Computed values

| Compound | Symmetry | Case | experiment | Theory | Remark | Result |
|---|---|---|---|---|---|---|
| manganese molybdenum nitride Mn2MoN | P-6m2, hexagonal | - | - | r2SCAN meta-GGA | - | magnetization M 0.95 μ_B/atom |
| intermetallic Nb4W3Mo2 | P-3m1, trigonal | - | - | HSE06 hybrid DFT | without LO-TO splitting | maximum zone-center phonon frequency (no LO-TO splitting) 255 cm-1 |
| Y2WMoSi2C | Cm, monoclinic | - | - | PET-OMAD-S (machine-learned potential) | - | bulk modulus B_0 142 GPa |
| HfSn3O8 | C222 | - | - | DFT (PBEsol) | - | calculated energy band gap 2.43 eV |
| CoNi4Cu3 | P2/m | - | - | PBEsol+SOC | - | magnetization M 0.40 μ_B/atom |
| 5H-BaCrO3 | P-3m1 | - | - | r2SCAN meta-GGA | not the ground state | magnetization M 0.40 μ_B/atom |
| strontium magnesium rhenium oxide Sr2MgReO6 | I4/m, tetragonal | - | a = 5.578, c = 7.941 Å (tetragonal ordered double perovskite, 300 K, synchrotron powder x-ray diffraction) | r2SCAN meta-GGA | - | lattice parameter along the a axis 5.560 Å; unit cell dimension c 7.960 Å; ρ 6.500 g/cm3; mean NN distance 2.078 Å |
| intermetallic CsRbMgPb | Ama2, orthorhombic | - | - | PET-MAD-S 1.6 (machine-learned potential) | - | Voigt–Reuss–Hill shear modulus 4.54 GPa; VRH-averaged elastic modulus E 11.57 GPa; ν_VRH 0.274; isotropic aggregate V_P 1.944 km s⁻¹; speed of sound (shear waves, polycrystal) 1.084 km s⁻¹; θ_D^el 98.66 K |
| intermetallic WMoPd4 | P4/mmm, tetragonal | - | - | r2SCAN meta-GGA | - | atomic volume 15.0 Å³/atom |
| InSiTe3 | - | 2D slab, biaxially strained in plane by -3% | - | HSE06 hybrid DFT | - | average electron effective mass 0.35 m_e |
| magnesium cadmium sulfide MgCdS2 | P4/mmm, tetragonal | keeping the MgCdSe2 lattice | - | HSE06 hybrid DFT | - | elastic modulus C33 59.17 GPa; elastic modulus C44 40.14 GPa; ν_VRH 0.248; isotropic aggregate V_P 4.473 km s⁻¹; speed of sound (shear waves, polycrystal) 2.590 km s⁻¹; θ_D^el 306.0 K |
| Cd2Zn3Se3Te2 | R3m | - | - | HSE06 hybrid DFT | - | calculated direct gap E_g,dir 0.836 eV |
| Ag3TeSe4 | C2/m | - | - | PET-OMAD-S (machine-learned potential) | - | atomic volume 21.5 Å³/atom |
| intermetallic MgZrRuRh | P-42m, tetragonal | - | - | DFT (PBEsol) | - | atomic volume 15.8 Å³/atom |
| In4Al2N5Sb | P3m1, trigonal | - | - | r2SCAN+rVV10 | - | density of states within about 0.4 eV of the Fermi energy 0.118 states/eV per atom |
| Au2AgSn4 | R-3m | - | - | DFT (PBEsol) | - | atomic volume 23.5 Å³/atom |
| VZrInAl | P4mm | - | - | PET-OMAD-S (machine-learned potential) | - | bulk modulus B_0 115 GPa |
| intermetallic Ni7Pd2 | P-31m, trigonal | - | - | DFT (PBEsol) | - | ρ 10.05 g/cm3; mean NN distance 2.457 Å; lattice parameter along the a axis 4.404 Å; unit cell dimension c 6.136 Å; Pd-site bond length averaged over the 12 nearest neighbours 2.556 Å |
| gold bismuth telluride Au3BiTe4 | I4/mmm, tetragonal | - | - | RPA@r2SCAN | - | ΔH_f 0.05 eV/atom |
| intermetallic TaV3Pd4 | Pmm2, orthorhombic | - | - | PET-OMat-S (machine-learned potential) | - | Voigt–Reuss–Hill shear modulus 42.76 GPa; VRH-averaged elastic modulus E 119.0 GPa; ν_VRH 0.391; isotropic aggregate V_P 4.772 km s⁻¹; speed of sound (shear waves, polycrystal) 2.015 km s⁻¹; θ_D^el 275.3 K |
| Cs2CdSbH | P21/m, monoclinic | - | - | r2SCAN meta-GGA | - | median of the energy distribution of optical transitions 3.549 eV |
| magnesium mercury zinc sulfide MgHgZn2S4 | I-42m, tetragonal | - | - | r2SCAN meta-GGA | - | ΔH_f -0.94 eV/atom |
| barium gallium hafnium oxide BaGa2HfO6 | R-3, rhombohedral | - | - | DFT (PBEsol) | without LO-TO splitting | maximum zone-center phonon frequency (no LO-TO splitting) 631 cm-1 |
| manganese molybdenum arsenide MnMoAs2 | Pmn21, orthorhombic | uudd state | - | HSE06 hybrid DFT | - | calculated energy band gap 0.00 eV |